| Crystal | Symmetry | Case | Method | Theoretical VBM–CBM gap [eV] | measured |
|---|---|---|---|---|---|
| 2H-tantalum disulfide | P63/mmc | - | r²SCAN | 0.00 | - |
| CsLuF4 | R-3m | fixed RbLuF4 cell | GGA-PBE | 6.60 | - |
| MgGeNP | P3m1 | - | r²SCAN | 1.67 | - |
| Tl3AsS3 | R3m | +4.5% shear strain between [0001] and [11-20] | GW (G0W0@PBE) | 1.27 | - |
| Li2TaNbO6 | C2 | - | HSE | 5.28 | - |
| Ag3AsS3 | C2/c | -1% uniaxial strain along [001] | PBE+D3 | 1.70 | unstrained Ag3AsS3 (R3c): optical gap 2.01 eV (with the transitions taken as indirect, at an unstated temperature, from a Tauc plot) |
| Lu2In3Sn3 | Pmm2 | - | DFT-LDA | 0.00 | - |
| zinc-blende GaN | F-43m | - | HSE03 | 2.57 | band gap 3.3 eV (zincblende, 0 K, direct) |
| ScInGa2O6 | R3 | - | GGA-PBEsol | 2.77 | - |
| In2GaAlS6 | P-6m2 | at 2 GPa | HSE06@PBE | 1.42 | - |
| PtTe2 (platinum ditelluride) | - | two-dimensional crystal | r²SCAN | 0.88 | - |
| Ga5AlN6 | R3 | -0.8% biaxial strain parallel to (0001) | r²SCAN+rVV10 | 2.76 | - |
| BaPbTi2O6 | P4/mmm | - | HSEsol | 3.04 | - |
| tetragonal hafnium oxide | - | under uniaxial strain of +2.4% in the [001] direction | DFT-LDA | 4.47 | unstrained HfO2 (phase not stated): band gap 5.65 eV (300 K) |
| LaMn2Li3 | P6/mmm | -2.4% uniaxial strain along [1-100] | PW91 | 0.00 | - |
| alpha-silicon nitride | P31c | under uniaxial strain of -0.5% in the [11-20] direction | GFN1-xTB (tight binding) | 4.80 | unstrained Si3N4 (P31c): optical gap 5.6 eV (powder, diffuse reflectance edge) |
| PbTi2SnO6 | P4mm | - | GGA-PBEsol | 0.82 | - |
| Ga3AlN4 | Cm | ε_biax = +3% in the (100) plane, all other strains zero | HSE06@PBE | 2.93 | Al0.25Ga0.75N (alloy): optical gap 4.2 eV (film, nanostructure, 10 K, approximate absorption edge, waveguide layer in GaN quantum dot heterostructure, photoluminescence excitation) |
| Lu4AlNbO10 | Cc | ε_biax = +4.5% in the (001) plane, all other strains zero | GGA-PBE | 3.65 | - |
| AgLuO2 | R-3m | - | GGA-PBEsol | 0.63 | - |
| NaSb | P4/mmm | fixed NaBi cell | PBEsol+SOC | 0.00 | unstrained NaSb (monoclinic, P21/c): band gap 0.8 eV (approximate) |
| MoWS4 | - | two-dimensional crystal, in-plane uniaxial ε = +4.5%, ⊥ shortest lattice translation | RPBE | 1.25 | - |
| TlGaF4 | I-4m2 | - | HSE06@PBE | 4.39 | - |
| TiTaAl6 | Cmmm | -1.5% biaxial strain parallel to (001) | DFT-LDA | 0.00 | - |
| In3AlN4 | Pm | - | PBE0@PBE | 1.98 | - |
| MgZn3O4 | Amm2 | - | WC | 1.10 | MgZn3O4 (alloy, P63mc): band gap 3.83 eV (film, optical absorption) |
| 4H-germanium carbide | - | - | PBE0@PBE | 3.61 | - |
| AlB3P4 | P-43m | - | GW (G0W0@PBE) | 1.69 | - |
| GaAlN2 | P3m1 | -1.5% biaxial strain parallel to (0001) | PBE+D3(BJ) | 2.98 | - |
| La2FeCoSi2 | P-4m2 | -1% biaxial strain parallel to (100) | DFT-LDA | 0.00 | - |
| PbZrO3 (lead zirconate) | P4mm | - | DFT-LDA | 2.08 | - |
| TeSe5 | C2 | ordered, space group C2, 17% unlike pairs | MS2 | 0.52 | - |